First-principles data

We ran r²SCAN+rVV10 on As5 Na2 S9 Tl1 [P1] and found that its volume is 24.6 Å³/atom.
When Cs2PdF5 [P4/mmm] is calculated with DFT (r2SCAN), the frequency of the highest optical mode at q = 0 neglecting LO–TO splitting is 526 1/cm.
We ran r²SCAN with the coupling to phonons on Li3Pd2H5 [Immm] and found that its electronic heat capacity coefficient γel (r2SCAN functional) is 4.35 mJ/(mol K²).
We ran DFT (r2SCAN) on Ag1 Mg1 Pd1 [Cmmm] and found that its calculated band-gap energy is 0.00 eV.
When Ba1 Ni2 P2 Pa1 [P-3m1] (wavelength: 633, thickness: 10) is calculated with r²SCAN, from the optical spectrum, the Drude plasma energy ħω_p is 1.87 eV.
We ran DFT (r2SCAN) on Ruddlesden-Popper distrontium titanate [I4/mmm] and found that its DOS effective mass of electrons mde is 1.95 m0, its m*e along the lightest axis is 0.45 m0, its interband spacing to the next-higher band at the electron band edge is 0.85 eV, its hole DOS mass is 3.58 m0, its mh* along the lightest direction is 1.02 m0 and its hole effective mass in the heaviest direction is 2.66 m0.
We ran r²SCAN+rVV10 on C1 Cl1 I4 Sc4 [C2/m] and found that its net transport spin polarization along the majority-spin direction is 0.0 %, its root-mean-square band velocity at EF is 2.49 10⁵ m/s, its smallest unscreened plasma frequency for any polarisation direction is 0.36 eV, its ρ0λ is 52.0 10⁻¹⁶ Ω m², its best-axis ρλ product is 22.6 10⁻¹⁶ Ω m² and its (ρλ)_max (worst axis) is 520.3 10⁻¹⁶ Ω m².
We ran hybrid DFT (HSE06) on KCuH3 [I4/mmm] and found that its calculated band-gap energy is 1.12 eV.
When Br3 Ca1 Ga1 [R-3] is calculated with the Bethe-Salpeter equation (on r²SCAN's bands), the Eb^BSE (lowest singlet exciton) is 0.567 eV, the energy of the first non-dark singlet exciton relative to the lowest singlet is 26 meV and the ΔEST is 582.1 meV.
We ran DFT (r2SCAN) on Cl1 O4 S1 Sb1 [P21/m] and found that its volume is 17.3 Å³/atom.
Experimentally, Cs2NaYCl6 (Fm-3m) has a highest zone-centre phonon of 285 cm⁻¹ (Raman spectroscopy). When Cs2NaYCl6 [Fm-3m] (window: 100 400) is calculated with DFT (r2SCAN), the position of the strongest Raman peak between 100 and 400 cm⁻¹ is 122 1/cm, the dS/dΩ of the strongest Raman line within 100–400 cm⁻¹ is 87.5 10⁻⁹ per cm and steradian, the Raman efficiency summed over all non-longitudinal modes between 100 and 400 cm⁻¹ is 115.4 10⁻⁹ per cm and steradian, the area of the dominant Raman band in the 100–400 cm⁻¹ window normalised to the whole-spectrum area is 76 % and the frequency of the highest optical mode at q = 0 neglecting LO–TO splitting is 286 1/cm.
When Lu5 Pt1 Te4 [C2/m] is calculated with r²SCAN+rVV10, the volume is 27.1 Å³/atom.
When B2 S1 Se5 W2 [P3m1] is calculated with hybrid DFT (HSE06), the calculated band-gap energy is 1.78 eV.
We ran DFT (r2SCAN) on LiIrSi4 [I4/mcm] and found that its magnetic moment is 0.00 μ_B/atom.
We ran r²SCAN+rVV10, averaged at 300 K on niobium oxydiiodide (NbOI2) [C2] and found that its average hole effective mass is 2.47 m0.
We ran DFT (r2SCAN) on C2 Ti3 [Immm] and found that its volume is 12.1 Å³/atom.